DFT results

PBEsol+D3 run on Al3PSb2 [P3m1] finished: computed band gap Eg = 0.27 eV
r2SCAN+D4 run on Bi3O4Br [P4/mmm] finished: computed band gap Eg = 1.37 eV
TM run on CdI2-type GeI2 [P-3m1] finished: computed band gap Eg = 2.03 eV; vs measured: band gap = 2.59 eV (optical measurement)
HSE06 hybrid DFT run on ordered Mg0.6Cd0.4O [R-3m], in the Mg3Zn2O5 lattice finished: computed band gap Eg = 4.00 eV
r2SCAN meta-GGA run on ordered Rb0.5Cs0.5ScSe2 [P-6m2] finished: computed band gap Eg = 1.76 eV
vdW-DF-C09 run on Rb2PbSb2 [Ibam] (remark: doubtful: the gap is so narrow that the bands may be crossed or inverted) finished: computed band gap Eg = 0.10 eV
HSE06 hybrid DFT run on Zn3AuLa [I4mm], in the SrAuZn3 lattice finished: computed band gap Eg = 0.00 eV
SCAN0 run on AgAlGeSe2S2 [C2] finished: computed band gap Eg = 3.76 eV
rVV10 run on Zn2As3Br [C2/c] finished: computed band gap Eg = 1.14 eV
HSE06 hybrid DFT run on Ga3PdIr2 [P4/mmm], shear strain of +1.5% between the [100] and [001] directions finished: computed band gap Eg = 0.00 eV
HSE06 hybrid DFT run on W4Se5Te3 [P3m1] finished: computed band gap Eg = 0.88 eV
HSE06 hybrid DFT run on Al2TiRu3 [P-3m1] finished: computed band gap Eg = 0.00 eV
rMGGAC run on Ca2AgSb [Fm-3m] finished: computed band gap Eg = 0.00 eV
HSE06 hybrid DFT run on GeS2 [Pnnm] finished: computed band gap Eg = 0.67 eV; vs measured: GeS2 (phase not stated): band gap = 3.4 eV
r2SCAN+SOC run on AuAg3Ba4Sb4 [C2] finished: computed band gap Eg = 0.15 eV
HSE06 hybrid DFT run on 2H-YCuO2 [P63/mmc] finished: computed band gap Eg = 3.97 eV; vs measured: YCuO2 (phase not stated): optical gap = 3.5 eV
HSE06+D3(BJ) run on SnNbS2Se2 [P-6m2], under 1 GPa pressure finished: computed band gap Eg = 0.00 eV
DFT-LDA run on CdBeSeTe [Pmm2], +1.5% uniaxial strain parallel to [001] finished: computed band gap Eg = 0.77 eV
rMS-RPBEl run on ZnSrO2 [Pnma] finished: computed band gap Eg = 2.47 eV; vs measured: ZnSrO2 (Pnma): band gap = 3.95 eV (nanostructure, optical absorption edge)
HSE06 hybrid DFT run on In7As4Sb3 [R3m] finished: computed band gap Eg = 0.00 eV
HSE06 hybrid DFT run on SrLi2Te2 [P-3m1] finished: computed band gap Eg = 3.16 eV
r2SCAN+SOC run on ordered NaBa0.5Sr0.5As [P-4m2] finished: computed band gap Eg = 1.29 eV
GGA-PBEsol run on InSb [I4_1/amd] finished: computed band gap Eg = 0.00 eV; vs measured: InSb (ZnS type, F-43m): band gap = 0.17 eV (298 K)
HSE06 hybrid DFT run on MgRb2Cl4 [I4/mmm] finished: computed band gap Eg = 6.24 eV